Computed values

According to PBE, Ta2Ba2O7 in Imma (+2.25% biaxial strain in (010), no Poisson relaxation) has a calculated min. direct gap of 3.146 eV.
According to LDA, Zn5S3SeTe in Imm2 has a calculated min. direct gap of 1.111 eV.
According to HSE06, a sheet of GeBi2STe3 (+4.5% uniaxial strain in its plane, at right angles to a shortest lattice vector, other dimensions held) (remark: doubtful: the step to a band edge, which was taken from another method's bands, may not hold here) has a calculated min. direct gap of 0.463 eV.
At the HSE06@PBE level, SnMgO2 in Imma (-1.2% [010] uniaxial strain) shows a calculated min. direct gap of 2.459 eV.
At the HSE06@PBE level, Ga2PAs in Cmm2 shows a calculated min. direct gap of 1.980 eV. Experiment gives GaP0.5As0.5 (alloy, F-43m) a smallest direct gap of 2.04 eV (polycrystal, 1e+17 carriers per cm³, 300 K, electroreflectance).
At the HSE06@PBE level, Cs2SnBr3I3 in R3m shows a calculated min. direct gap of 1.425 eV. As measured, Cs2SnBr3I3 (cubic, Fm-3m) has a band gap of 1.43 eV.
At the B3LYP level, ZnCdSeTe in I-4m2 shows a calculated min. direct gap of 1.424 eV.
According to PBE0@PBE, TaLaBa2O6 in R-3 (external pressure of 16 GPa) has a calculated min. direct gap of 6.399 eV.
At the HSE06@PBE level, Ga3InCd2O8 in R-3m shows a calculated min. direct gap of 2.959 eV.
At the r2SCAN level, ZnIn2Se4 in I-4 shows a calculated min. direct gap of 1.494 eV. Experiment gives ZnIn2Se4 (I-4) a smallest direct gap of 1.82 eV (thiogallate, 300 K, optical).
At the rSCAN level, Zn2Cd2MgTe5 in Imm2 ((001)-plane biaxial strain: +2%) shows a calculated min. direct gap of 1.584 eV.
According to PBE, Li2TaNbO6 in R3 (+3.6% uniaxial strain along [0001]) has a calculated min. direct gap of 3.500 eV.
At the HSE06@PBE level, SnGe2Si3N8 in C2 (+2% biaxial strain in (001), no Poisson relaxation) shows a calculated min. direct gap of 3.576 eV.
According to r2SCAN, GaBaLi3Te4 in P-43m has a calculated min. direct gap of 1.607 eV.
According to PBE, a sheet of GeSe (-1.5% biaxial strain in its plane) has a calculated min. direct gap of 0.759 eV.
At the HSE06 level, fluorite TiO2 in Fm-3m shows a calculated min. direct gap of 3.372 eV. Measurements on TiO2 (anatase, I41/amd) find a smallest direct gap of 3.5 eV.
At the PBE level, Y3LuO6 in R3 (+3.6% biaxial strain in the (0001) plane, other dimensions held) shows a calculated min. direct gap of 4.011 eV.
At the PBE0@PBE level, Si2GeO6 in C222 shows a calculated min. direct gap of 7.172 eV.
At the r2SCAN level, Si3ZrO8 in Cmmm shows a calculated min. direct gap of 2.325 eV.
According to rev-vdW-DF2, TaScO4 in P21 has a calculated min. direct gap of 3.205 eV.
According to PBEsol, Al2GaPAs2 in Cm ((001)-plane biaxial strain: -2.25%) has a calculated min. direct gap of 1.418 eV.
According to rSCAN, FeTeSe in Pmn21 (+0.75% [010] uniaxial strain) has a calculated min. direct gap of 0.887 eV.
At the PBEsol level, InGaN2 in P3m1 (-1.5% biaxial strain in the (11-20) plane) (remark: doubtful: the gap is so narrow that the bands may be crossed or inverted) shows a calculated min. direct gap of 0.116 eV. In experiments on In0.5Ga0.5N (alloy, wurtzite, P63mc), the band gap is 1.75 eV (film, 295 K, optical absorption).
According to r2SCAN, LaYSc2O6 in Cm (+0.75% uniaxial strain along [100]) has a calculated min. direct gap of 3.947 eV.
At the HSEsol level, Ti2PbBaO6 in P4/mmm shows a calculated min. direct gap of 3.110 eV.
At the PBE0 level, WSSe in P-3m1 shows a calculated min. direct gap of 3.018 eV. Measurements on WSSe (alloy, P63/mmc) find an optical gap of 1.77 eV (1 layer, micro-photoluminescence peak).
According to GW (G₀W₀@PBEsol), wurtzite MgTe in P63mc (-3.6% biaxial strain in (0001), no Poisson relaxation) has a calculated min. direct gap of 3.942 eV. As measured, unstrained MgTe (β, wurtzite, P63mc) has a band gap of 3.49 eV (direct).
According to SCAN, rhombohedral MoS2 has a calculated min. direct gap of 1.821 eV.
At the HSE06@PBE level, GeZrO3 in Pnma shows a calculated min. direct gap of 3.490 eV.
According to HSE06, a two-dimensional (2D) nanosheet of MoWS4 (ε_biax = +2% in plane) has a calculated min. direct gap of 1.978 eV.
At the PBE0@PBE level, ilmenite-type ZnSiO3 in R-3 shows a calculated min. direct gap of 6.853 eV.
At the HSE06@PBE level, Zn2GeSiN4 in Pc (-1.5% [001] uniaxial strain) shows a calculated min. direct gap of 4.048 eV.